At the PBE level, the (001) surface of SrTe2 in Pa-3 (4.0 Å film) shows a surface energy of 0.26 J/m².
At the r²SCAN+rVV10 level, a neutral S vacancy (site 1 of 2) in Zn2SSe in P3m1 (32-atom cell) shows a computed widest gap near the Fermi level of 1.862 eV and a computed gap between filled and empty levels of 1.862 eV.
According to PBE, a neutral Te antisite on the Sb site (site 1 of 4) in a sheet of Sb<sub>4</sub>S<sub>3</sub>SeTe<sub>2</sub> (20-atom cell) (remark: doubtful) has a work function of 4.40 eV.
At the r2SCAN level, TiN(0 0 1) surface (6.3 Å film) shows a work function of 2.73 eV. Experiment gives TiN (Fm-3m) a work function of 3.74 eV (approximate value).
According to HSE06, BeZn<sub>3</sub>S<sub>3</sub>Se in P3m1, no. 156 has a computed widest gap near the Fermi level of 3.202 eV and a computed gap between filled and empty levels of 3.202 eV.
At the r²SCAN+D3(BJ) level, B2 CuZn(1 1 0) surface (10.5 Å film) (remark: doubtful) shows a density of states within about 0.2 eV of the Fermi level of 0.262 states/eV per atom.
According to PBEsol, Bi substituting for Pb (next to 6 Mg and 6 Pb) in MgPb2 in P-6m2 (1 in 16) has a lattice constant a of 3.494 Å, a lattice constant c of 15.56 Å, a mean distance from the doped site to its 12 nearest neighbours of 3.351 Å and a change in volume per atom of 0.229 %.
According to revTPSS, a neutral Al antisite on the In site (site 2 of 2) in In<sub>2</sub>GaAlS<sub>6</sub> in R3, no. 146 (30-atom cell, from the pure elements) (remark: doubtful: it includes the strain energy of another functional's geometry) has a formation energy of -1.20 eV.
At the PBE level, the (100) surface of GaAl4As5 in I-4 (4.5 Å film) shows an electron affinity of 4.57 eV.
At the PBEsol level, Fe<sub>2</sub>O<sub>3</sub>(0001) surface in R-3c, no. 167 (6.6 Å film) (remark: doubtful) shows a surface energy of 1.44 J/m². Experiment gives Fe2O3 (haematite, R-3c) a mean surface energy of 1.357 J/m² (surface free energy in vacuo).
According to PBEsol, a neutral Hf vacancy (next to 6 N) in Hf<sub>2</sub>Ti<sub>2</sub>CN<sub>3</sub> in R3m, no. 160 (32-atom cell) has a mean outward shift of the defect site's first shell of neighbours of 0.078 Å and a largest shift of a host atom of 0.082 Å.
At the PBEsol level, W(1 1 1) surface (4.6 Å film) shows a work function of 4.10 eV. Experiment gives it a work function of 4.47 eV (bcc, single crystal, (111) face, field emission retarding potential).
According to PBE, MgSiO<sub>3</sub>(1 0 0) surface in C2/m, no. 12 (12.6 Å film) has a mean distance to the nearest neighbour of 1.719 Å, a distance between the film's outermost nuclei of 12.12 Å and a shortest distance between two atoms of 1.606 Å.
According to MS2, a sheet of 3R-NbS2 in R3m (2 layers) has a work function of 6.22 eV.
At the PBEsol level, LiO in P-62m, no. 189 shows a computed widest gap near the Fermi level of 1.888 eV and a computed gap between filled and empty levels of 1.888 eV. Measurements on LiO (P63/mmc) find an optical gap of 3.0 eV (powder, 295 K, UV/Vis diffuse reflectance).
At the r²SCAN+D3(BJ)-ATM level, a (10-11) film of NaNbO3 (about 9 Å thick) shows an ionization potential of 6.75 eV.
According to LDA, In substituting for Hf in HfZrS2Se2 in P3m1 (under +2.4% of biaxial strain in the (0001) plane, 25% In) has a computed widest gap near the Fermi level of 0.214 eV and a computed gap between filled and empty levels of 0.000 eV.
At the LDA level, wurtzite GaP(11-20) surface in P6<sub>3</sub>mc, no. 186 (9.6 Å film) shows a surface energy of 0.88 J/m². When GaP (zinc-blende, F-43m) is measured, the surface energy is 1.9 J/m² ((110) face).
According to r²SCAN+D3(BJ), Bi<sub>2</sub>InSbTe<sub>6</sub> in Cm, no. 8 has a mean spacing of the layers of 10.35 Å.
At the LDA level, AgInS<sub>2</sub>(11-20) surface in P3m1, no. 156 (6.1 Å film) shows an ionization potential of 5.61 eV.
According to HSE03, Sn<sub>2</sub>S<sub>3</sub>Se in Pm, no. 6 has a computed band gap of 1.24 eV.
At the PBEsol level, PdAuSn<sub>6</sub>Bi<sub>2</sub>(0 0 1) surface in P2, no. 3 (17.6 Å film) shows a computed band gap of 0.00 eV.
According to PBEsol, a neutral Si vacancy (site 3 of 7) in VW4Ge3Si7 in Cm (30-atom cell) has a density of states within about 0.4 eV of the Fermi level of 0.391 states/eV per atom.
According to PBE, TaNbN<sub>2</sub> in Amm2, no. 38 (under +3% of biaxial strain in the (11-20) plane) has a density of states within about 0.4 eV of the Fermi level of 0.190 states/eV per atom.
At the r2SCAN level, a neutral Ga vacancy (VGa) (site 2 of 2) in indium gallium aluminum nitride InGaAl2N4 in Cm, #8 (supercell size: 32 atoms) shows a computed widest gap near the Fermi level of 0.592 eV and a computed gap between filled and empty levels of 0.140 eV.
At the rev-vdW-DF2 level, a sheet of Sn2SSe in Pmc21 (2 layers) shows a mean distance to the nearest neighbour of 2.678 Å, a height between the outermost atoms of 8.631 Å and a mean spacing of the layers of 5.711 Å.
At the PBE+D3 level, ZnSnO<sub>3</sub> in C2/m, no. 12 shows a formation energy of -1.46 eV per atom.
According to AM05, ferroelectric LiNbO<sub>3</sub> has a volume of 10.7 Å³ per atom. In experiments on it, the volume is 10.62 Å³/atom (diffraction).
According to mBJ, K3B2Ta3O12 in P-62m has a computed band gap of 4.11 eV. In experiments on K3B2Ta3O12 (P-62m), the band gap is 4.1 eV (powder, solid-state synthesis, later study).
At the r2SCAN level, a neutral Nb antisite on the In site in Nb<sub>6</sub>AlIn in Pm-3, no. 200 (32-atom cell) shows a mean outward shift of the defect site's first shell of neighbours of -0.036 Å and a largest shift of a host atom of 0.043 Å.
According to r2SCAN, InGa<sub>3</sub>Al<sub>2</sub>As<sub>6</sub> in Pm, no. 6 has a density of 4.835 g/cm³, a mean distance to the nearest neighbour of 2.464 Å, a lattice constant a of 7.037 Å, a lattice constant b of 4.062 Å, a lattice constant c of 9.944 Å and a β of the conventional cell of 90.07 °.
At the PBEsol level, ZrTiN<sub>2</sub>(1 1 0) surface in P4/mmm, no. 123 (11.1 Å film) (remark: doubtful: it includes the strain energy of another functional's geometry) shows a surface energy of 1.47 J/m².